Computed values

According to r2SCAN meta-GGA, ZrVC2 (space group C2/m) (uniaxial [100] strain of -1.6%) has an a-axis length of 10.25 angstrom, a lattice parameter b of 3.165 angstrom, a c of 5.468 angstrom, a density of 6.314 g/cm^3, a mean nearest-neighbor separation of 2.163 angstrom and a minimum first-shell distance around C of 2.115 angstrom.
According to GGA-PBEsol, AlB2-type scandium diboride (space group P6/mmm) has an a-axis length of 3.125 angstrom, a c of 3.479 angstrom, a density of 3.756 g/cm^3, a mean nearest-neighbor separation of 2.038 angstrom, a minimum first-shell distance around B of 1.804 angstrom and a distance from B to its farthest first-shell neighbor of 1.804 angstrom. When it is measured, a = 3.146, c = 3.518 Å (hexagonal) and the density is 3.67 g/cm³ (hexagonal).
According to GGA-PBE, In5AlN6 (space group R3) has an a-axis length of 6.065 angstrom, a c of 16.97 angstrom, a density of 6.312 g/cm^3, a mean nearest-neighbor separation of 2.061 angstrom, a minimum first-shell distance around N of 1.938 angstrom and a distance from N to its farthest first-shell neighbor of 2.179 angstrom.
At the GGA-PBE level, NaBiO2 (space group C2/c) shows an a-axis length of 7.380 angstrom, a lattice parameter b of 7.342 angstrom, a c of 5.979 angstrom, a density of 6.783 g/cm^3, a mean nearest-neighbor separation of 2.212 angstrom and a lattice parameter β (conventional cell) of 127.1 deg. Measurements on it find a = 7.392, b = 7.255, c = 5.882 Å (diffraction, on the paper's own axes).
At the r2SCAN meta-GGA level, Ti2V2Si3Ge (space group Pm) (uniaxial [100] strain of -2.4%) shows an a-axis length of 4.789 angstrom, a lattice parameter b of 3.657 angstrom, a c of 6.411 angstrom, a density of 5.244 g/cm^3, a mean nearest-neighbor separation of 2.443 angstrom and a minimum first-shell distance around Ti of 2.459 angstrom.
According to GGA-PBE, YSc2InN4 (space group I-4m2) (-1.2% biaxial strain in the (110) plane) has an a-axis length of 4.667 angstrom, a c of 9.225 angstrom, a density of 5.780 g/cm^3, a mean nearest-neighbor separation of 2.244 angstrom, a minimum first-shell distance around Sc of 2.201 angstrom and a distance from Sc to its farthest first-shell neighbor of 2.336 angstrom.
According to rev-vdW-DF2, WMoSTe3 (space group P3m1) (under biaxial strain of -2% in the (0001) plane) has an a-axis length of 3.372 angstrom, a c of 13.75 angstrom, a density of 8.521 g/cm^3, a mean nearest-neighbor separation of 2.624 angstrom, a minimum first-shell distance around Mo of 2.440 angstrom and a distance from Mo to its farthest first-shell neighbor of 2.724 angstrom.
At the GGA-PBEsol level, Co5PdNi4 (space group P3m1) (under biaxial strain of -1.5% in the (0001) plane) shows an a-axis length of 2.465 angstrom, a c of 20.29 angstrom, a density of 9.888 g/cm^3, a mean nearest-neighbor separation of 2.432 angstrom, a minimum first-shell distance around Ni of 2.423 angstrom and a distance from Ni to its farthest first-shell neighbor of 2.655 angstrom.
At the GGA-PBEsol level, Hf2TiCN2 (space group I4mm) (-1% biaxial strain in the (001) plane) shows an a-axis length of 3.122 angstrom, a c of 13.38 angstrom, a density of 11.33 g/cm^3, a mean nearest-neighbor separation of 2.175 angstrom, a minimum first-shell distance around Hf of 2.180 angstrom and a distance from Hf to its farthest first-shell neighbor of 2.361 angstrom.
At the GGA-PBEsol level, CrB-type CaSi (space group Cmcm) shows an a-axis length of 4.477 angstrom, a lattice parameter b of 10.66 angstrom, a c of 3.867 angstrom, a density of 2.453 g/cm^3 and a mean nearest-neighbor separation of 2.741 angstrom. In the lab, it shows a = 4.59, b = 10.795, c = 3.91 Å (diffraction, on the paper's own axes) and a density of 2.39 g/cm³ (orthorhombic, 298 K).
According to DFT-LDA, In2GaAlAs4 (space group R3m) (uniaxial [0001] strain of -2.25%) has an a-axis length of 4.149 angstrom, a c of 39.55 angstrom, a density of 5.289 g/cm^3, a mean nearest-neighbor separation of 2.478 angstrom, a minimum first-shell distance around Al of 2.423 angstrom and a distance from Al to its farthest first-shell neighbor of 2.491 angstrom.
According to GGA-PBE, Co2NiIn (space group I4/mmm) (+1.2% biaxial strain in the (001) plane) has an a-axis length of 3.747 angstrom, a c of 7.558 angstrom, a density of 9.118 g/cm^3, a mean nearest-neighbor separation of 2.650 angstrom, a minimum first-shell distance around Ni of 2.650 angstrom and a distance from Ni to its farthest first-shell neighbor of 2.661 angstrom.
At the DFT-LDA level, Al5InSb6 (space group P31m) (under biaxial strain of +2% in the (0001) plane) shows an a-axis length of 7.697 angstrom, a c of 7.109 angstrom, a density of 4.463 g/cm^3, a mean nearest-neighbor separation of 2.682 angstrom, a minimum first-shell distance around Sb of 2.667 angstrom and a distance from Sb to its farthest first-shell neighbor of 2.816 angstrom.
According to PBE+D3(BJ), GeSn3S5Se3 (space group Pm) has an a-axis length of 6.355 angstrom, a lattice parameter b of 3.677 angstrom, a c of 11.68 angstrom, a density of 5.024 g/cm^3, a mean nearest-neighbor separation of 2.561 angstrom and a lattice parameter β (conventional cell) of 90.21 deg.
At the GGA-PBE level, AuGaSe2 (space group P3m1) shows an a-axis length of 4.258 angstrom, a c of 6.804 angstrom, a density of 6.600 g/cm^3 and a mean nearest-neighbor separation of 2.513 angstrom.
According to GGA-PBEsol, WTiO4 (space group Pnc2) has an a-axis length of 4.946 angstrom, a lattice parameter b of 4.620 angstrom, a c of 5.626 angstrom, a density of 7.638 g/cm^3 and a mean nearest-neighbor separation of 1.944 angstrom.